DFT results

According to SevenNet-l3i5 (machine-learned potential), ditantalum pentoxide (Ta2O5) in No. 65 (+2.4% equibiaxial strain in (010)) has a strain energy of 23.27 meV atom⁻¹ and a ⟨σ_∥⟩ (tension positive) of 10.60 GPa.
According to optB88-vdW, WFe2ScN in No. 123 has a magnetic moment per atom of 0.00 μB/atom.
According to r2SCAN meta-GGA, In7N3Sb4 in No. 146 (P = 4 GPa) (remark: without LO-TO splitting) has a highest phonon wavenumber at q = 0 (without LO–TO splitting) of 521 cm-1.
According to PBEsol+SOC, V2MoS5Te in No. 156 has a magnetic moment per atom of 0.16 μB/atom.
According to HSE06 hybrid DFT, Fr2LuInI6 in No. 225 has a calculated band gap of 3.21 eV.
According to PET-MAD-S 1.6+D3(BJ) (machine-learned potential), YTeBr in No. 59 (+2% (001) biaxial strain, out-of-plane dimension fixed) has a lowest optical phonon frequency at Γ (imaginary shown as negative) of 45.84 cm-1.
According to DFT (PBEsol), TaSi2C3 in No. 156 (under uniaxial strain of +2% in the [0001] direction, other dimensions fixed) (remark: without LO-TO splitting) has a highest phonon wavenumber at q = 0 (without LO–TO splitting) of 748 cm-1.
At the TPSS level, CaLuZn4 in F-43m (remark: doubtful: it includes the strain energy of another functional's geometry) shows a formation energy of -0.30 eV/atom.
At the MACE-MPA-0 (machine-learned potential) level, Ni3Cu in No. 139 (remark: without LO-TO splitting) shows a highest phonon wavenumber at q = 0 (without LO–TO splitting) of 254 cm-1.
According to PET-MAD-S 1.6 (machine-learned potential), Be2SiCN4 in No. 24 has a modulus of rigidity (Hill average) of 192.2 GPa, an E_Hill of 462.1 GPa, a highest phonon frequency at q = 0 for the cell used in the calculation of 1058 cm-1, a Hill-averaged Poisson ratio of 0.202, a speed of sound (longitudinal, polycrystalline) of 12.74 km s⁻¹ and a speed of sound (shear waves, polycrystal) of 7.783 km s⁻¹.
According to HISS, SnGe2Si2 in No. 44 has a calculated band gap of 0.77 eV.
As measured, WO3 (P4/ncc) has a volume of 13.74 Å³/atom (diffraction). At the HSE06 hybrid DFT level, tetragonal WO3 in P4/ncc shows a cell volume per atom of 13.7 A^3/atom.
According to r2SCAN meta-GGA, CdY2ScN in No. 123 (in the unit cell of MgY2ScN) has a N(E) within ~0.2 eV of E_F of 0.616 states/eV per atom, a direction-averaged Drude plasma frequency of 2.016 eV, an unscreened plasma energy in the basal plane of 1.755 eV, a ħω_p,c of 2.457 eV, an orientationally averaged ρλ figure of merit of 27.49 10⁻¹⁶ Ω m² and an in-plane ρλ product of 35.02 10⁻¹⁶ Ω m².
According to PBEsol+D3, SrAu2InSn in Imm2 has a calculated band gap of 0.00 eV.
At the HSE06 hybrid DFT level, CoCN2 in P63/mmc (-3% biaxial strain in the (0001) plane, other dimensions held) (remark: without LO-TO splitting) shows a highest phonon wavenumber at q = 0 (without LO–TO splitting) of 2083 cm-1.
At the GW (G₀W₀@PBE) level, YGa4ScN6 in P3m1 shows a calculated band gap of 2.95 eV.